First-principles data

| crystal | symmetry | case | functional | result | expt. |
|---|---|---|---|---|---|
| monoclinic lead(II) sulfide (PbS) | P2_1/m, no. 11 | - | r2SCAN | formation energy -0.58 eV/atom | PbS (Fm-3m): formation enthalpy -0.5085 eV/atom (powder, 298 K, oxide melt drop solution calorimetry) |
| tetragonal TlNiCoS2 | I-4m2, no. 119 | - | r2SCAN | volume 18.5 Å3/atom | - |
| monoclinic Bi2OCl2F2 | C2/m, no. 12 | - | r2SCAN | formation energy -1.78 eV/atom | - |
| monoclinic Y4NiPt3 | Pm, no. 6 | - | r2SCAN | formation energy -1.11 eV/atom | - |
| monoclinic barium monoferrite (BaFe2O4) | C2, no. 5 | - | r²SCAN+U | magnetic moment per atom 0.00 μ_B/atom | - |
| orthorhombic LuYNi2Sn | Pmmn, no. 59 | - | r2SCAN | density 8.63 g cm⁻³; decomposition energy (negative if stable) 55 meV atom⁻¹; cohesive energy 4.78 eV/atom; total DOS at the Fermi energy 0.64 per eV per atom | - |
| orthorhombic LiCaBi | Pnma, no. 62 | - | r²SCAN+rVV10 | density 5.53 g cm⁻³; decomposition energy (negative if stable) -91 meV atom⁻¹; cohesive energy 3.10 eV/atom | - |
| cubic Ba2AuN | Fd-3m, no. 227 | - | HSE06 | calculated smallest direct band-gap energy Eg,dir 1.03 eV | - |
| monoclinic WReNi2Ir2 | P2_1/m, no. 11 | - | r2SCAN | formation energy -0.16 eV/atom | - |
| monoclinic (HClO)(Cl2)·H2O | Cm, no. 8 | - | rev-vdW-DF2 | volume 17.2 Å3/atom | - |
| tetragonal K2MnSe4 | I-42d, no. 122 | - | a learned potential, harmonic, on a structure that the potential relaxed and DFT didn't | frequency of the softest zone-centre optic mode with a machine-learning interatomic potential (negative when imaginary) 26 1/cm; ω_max(Γ) (MLIP, no LO-TO splitting) 278 1/cm; lowest cell-doubling zone-boundary phonon frequency (MLIP, imaginary modes shown as negative) 15 1/cm; imaginary soft-mode frequency from an ML potential (most negative value, 0 if none) 0 1/cm; phonon ω_max (MLIP) 278 1/cm; ⟨ωph⟩ (ML potential) 124 1/cm | - |
| orthorhombic CaCo2Ni3P3 | Cmcm, no. 63 | without spin polarization | r2SCAN | volume 12.8 Å3/atom | - |
| orthorhombic RuOF | Pmn2_1, no. 31 | - | a test of r²SCAN's magnetic order (no splitting calculated) | average altermagnetic spin splitting (HSE06) 0.000 eV | - |
| tetragonal Ga2BiSb | I-42d, no. 122 | - | PBE | magnetic moment per atom 0.00 μ_B/atom | - |
| tetragonal MnCo2CuC | P4/mmm, no. 123 | - | r2SCAN | calculated energy band gap 0.00 eV | - |
| Li3TaS4 | P-43m | - | G0W0 with the Bethe-Salpeter equation (from r²SCAN) | G0W0-BSE energy of the first direct exciton 3.82 eV; calculated binding energy of the exciton associated with the optical gap 1.98 eV | - |